[r2SCAN+rVV10] TlPaSe3 in P63mc: atomic volume = 32.7 A^3/atom
[r2SCAN] B9O in C2/m: atomic volume = 7.4 A^3/atom
[r2SCAN+rVV10] RbLiAu2S2 in Cmme: atomic volume = 23.0 A^3/atom
[r2SCAN] MgIrSb in F-43m: atomic volume = 20.0 A^3/atom
[r2SCAN] Na2AsF5 in P-1: atomic volume = 14.8 A^3/atom
[r2SCAN+rVV10] Tl3InAs2 in P-1: atomic volume = 28.8 A^3/atom
[r2SCAN] Sr2BN2(N3) in C2/m: atomic volume = 18.1 A^3/atom
[HSE06] TeO2 in Pca21: atomic volume = 16.1 A^3/atom [experimental value: TeO2 (P41212): volume = 14.70 Å³/atom (diffraction)]
[r2SCAN] LaCoN3 in C2/m: atomic volume = 15.7 A^3/atom
[r2SCAN] Cs2As4O7 in C2: atomic volume = 21.2 A^3/atom
[r2SCAN] GdNbB4 in P6/mmm: atomic volume = 10.6 A^3/atom
[PBE+U] FeF3 in Im-3: atomic volume = 14.4 A^3/atom [experimental value: FeF3 (R-3c): volume = 12.98 Å³/atom (diffraction)]
[r2SCAN] Sr5Ti2O9 in I4/mmm: atomic volume = 14.2 A^3/atom
[HSEsol] LiGaSnS4 in I-4: atomic volume = 22.7 A^3/atom
[PBE] ScNiSn in Pnma: atomic volume = 18.3 A^3/atom [experimental value: volume = 18.03 Å³/atom (diffraction)]
[r2SCAN+rVV10] Ga2HfSe4 in R3m: atomic volume = 24.8 A^3/atom